When RbCdLaF6 (P312, #149) is calculated with LDA, the volume is 19.5 Å³/atom.
When Al4PAs2Sb (P-4m2, #115) is calculated with WC, the volume is 24.0 Å³/atom.
We ran AM05 on RbKPdBr4 (Pmmm, #47) and found that its volume is 36.2 Å³/atom.
We ran PET-MAD-S 1.6 (machine-learned potential) on Cu2HgGeTe2SSe (Cm, #8) ([001] axis strained uniaxially by -2.4%) and found that its volume is 24.8 Å³/atom.
We ran r2SCAN+rVV10 on CaLaPdCu (Amm2) and found that its volume is 24.1 Å³/atom.
We ran PBEsol on AgMg2GaO4 (I-42m, #121) and found that its volume is 12.6 Å³/atom.
We ran r2SCAN on FeNi4 (I4/m, #87) and found that its volume is 10.8 Å³/atom.
We ran MS-B86bl on MgAl2O4 spinel ((111) biaxial strain, ε = -0.8%) and found that its volume is 9.6 Å³/atom. Experimentally, unstrained MgAl2O4 (Fd-3m) has a volume of 9.45 Å³/atom (diffraction).
We ran PBEsol on Li3Au3H4F2 (Cm, #8) and found that its volume is 11.1 Å³/atom.
When TaRu2Ti (Fm-3m) is calculated with PBEsol, the volume is 14.8 Å³/atom.
When LuAlO3 (Pmc21, #26) is calculated with PET-OMat-S (machine-learned potential), the volume is 10.9 Å³/atom.
When Au2AsPO8 (C2) (+3.6% uniaxial strain along [010]) is calculated with r2SCAN, the volume is 14.9 Å³/atom.
We ran Stillinger-Weber (force field) on ZnCd2Se3 (P3m1, #156) and found that its volume is 25.9 Å³/atom.
We ran PET-OMat-S (machine-learned potential) on ordered HgSe0.125Te0.875 (P3m1, #156) and found that its volume is 36.2 Å³/atom.
We ran PET-OMat-S (machine-learned potential) on Mg2SiGeBi4 (I-4, #82) and found that its volume is 35.2 Å³/atom.
When ScInAl2N4 (P-4m2) (+2.4% biaxial strain in the (100) plane) is calculated with rSCAN, the volume is 13.0 Å³/atom.
When VIrGa (I4mm, #107) is calculated with TM, the volume is 13.7 Å³/atom.
We ran HISS on BeZn4S4Te (R3m, #160) and found that its volume is 20.2 Å³/atom.
When LiGeP (R3m, #160) is calculated with r2SCAN, the volume is 18.8 Å³/atom.
When Sc2HfCdC (P4/mmm, #123) is calculated with LDA, the volume is 17.5 Å³/atom.
We ran rVV10 on SnCdSeTe (P63mc) and found that its volume is 34.5 Å³/atom.
We ran PBEsol+D3(BJ) on Ga2CS (I-42d) (-1.2% biaxial strain in the (100) plane) and found that its volume is 15.4 Å³/atom.
We ran LDA on BeCN2 (I-4m2, #119) ([001] axis strained uniaxially by +2%) and found that its volume is 9.1 Å³/atom.
When HfTi2GaB (P4/mmm, #123) is calculated with AM05, the volume is 16.0 Å³/atom.
When Sb2STe2 (C2/m) is calculated with r2SCAN+D4, the volume is 30.1 Å³/atom.
We ran HSE06 on Sn3As2Se5S (P1, #1) and found that its volume is 28.2 Å³/atom.
We ran r2SCAN on Zn2SeTe (R3m) and found that its volume is 25.6 Å³/atom.
When BaBe2PAs (I4mm, #107) is calculated with TM, the volume is 18.4 Å³/atom.
We ran HSE06 on GaAl3AsSb3 (Amm2, #38) (at a pressure of 1 GPa) and found that its volume is 27.2 Å³/atom.
When Hf3MoC4 (Pmmm, #47) is calculated with r2SCAN, the volume is 11.9 Å³/atom.
We ran r2SCAN+rVV10 on HfRhSi2 (Pmn21) and found that its volume is 14.8 Å³/atom.
We ran PET-OMat-S (machine-learned potential) on Zn2CdHgS3Se (Amm2) (+0.75% biaxial strain in the (100) plane) and found that its volume is 24.3 Å³/atom.